Computed values

* Ga2Ir3Y (P6/mmm): RPBE adsorption energy of H by RPBE -0.78 eV, adsorption energy of OH by RPBE -0.78 eV, adsorption energy of H less that of OH by RPBE 0.00 eV
* MgHg2Se2S (Cmc21), (100) surface: r2SCAN+rVV10 semilocal electron affinity 5.14 eV, semilocal ionisation energy 5.96 eV
* Sr5Ta4O15 (P-3m1): HSE theoretical least direct gap 4.51 eV [experiment: band gap = 4.51 eV (powder, optical absorption)]
* Cr2KLaO8 (P21/c), chromium-site phosphorus: r2SCAN, against HSE06's band edges defect's donor level, below the conduction-band bottom 3.87 eV, defect's deepest level, from the nearer band edge 1.83 eV, defect's acceptor level, above the valence-band top 1.83 eV, defect's classical barrier to capture 0.47 eV, peak energy of the acceptor's emission 1.33 eV